Computed values

Formula; Symmetry; Theory; Result
orthorhombic Sm4Tl3Si2; Cmmm, no. 65; the Hubbard-I limit (on PBEsol, with multiplets scaled to measurement); "Hubbard-I f-ion valence 3; energy cost of promoting an electron from the occupied bands into the f states within Hubbard-I 0.9 eV"
hexagonal NpAuHg; P63/mmc, no. 194; DFT (r2SCAN); cell volume per atom 23 A^3/atom
trigonal Mg3BiSb; P3m1, no. 156; r²SCAN+rVV10; cell volume per atom 27 A^3/atom
EuIrAs; I41md; DFT (r2SCAN); cell volume per atom 22 A^3/atom